Computed values

According to GGA-PBEsol, Hf2Ge (I4/mcm, no. 140) (+1.5% biaxial strain parallel to (001)) has an a-axis lattice constant of 6.643 Å, a unit-cell parameter c of 5.213 Å, a D_calc of 12.40 g/cm^3, a nearest-neighbor distance averaged over all atoms of 2.755 Å, a shortest Hf–neighbor distance in the first coordination shell of 2.830 Å and a d_max from Hf to its first coordination shell of 3.552 Å. Measurements on unstrained Hf2Ge (I4/mcm) find a = 6.595 Å (polycrystal, powder X-ray diffraction).
According to HSE, pyrite FeS2 (Pa-3) has a calculated min. direct gap of 1.859 eV.